PET-OMat-S (machine-learned potential) run on ZnHgSTe [R3m] (remark: without LO-TO splitting) finished: highest Γ-point phonon frequency = 277 cm⁻¹
r2SCAN run on Ti4VCN4 [Immm], -0.8% biaxial strain in the (001) plane finished: distance from N to its farthest first-shell neighbor = 2.146 angstrom, perpendicular strain ε_⊥ along the (001) normal = 0.487 %
r2SCAN run on Mg3SeTe2 [P3m1] finished: volume per atom = 31 Å3/atom
r²SCAN+rVV10 run on WHfN2 [P-6m2] finished: mean density of states in a window of roughly ±0.2 eV centred on E_F = 0.279 states/eV per atom, avg. Fermi velocity v_F = 2.828 10⁵ m/s
PET-MAD-S 1.6 (machine-learned potential) run on Al2GaInP4 [Amm2] finished: volume per atom = 22 Å3/atom
r2SCAN run on Nb3Ir [Pm-3n] finished: volume per atom = 17 Å3/atom; vs lab value: volume = 16.89 Å³/atom (diffraction)
SevenNet-l3i5 (machine-learned potential) run on MoMnN2 [P-6m2], at 12 gigapascals finished: volume per atom = 9 Å3/atom
PBE run on Ti2ZrSnO8 [Pmm2], at 9 gigapascals finished: computed VBM–CBM gap = 2.4 eV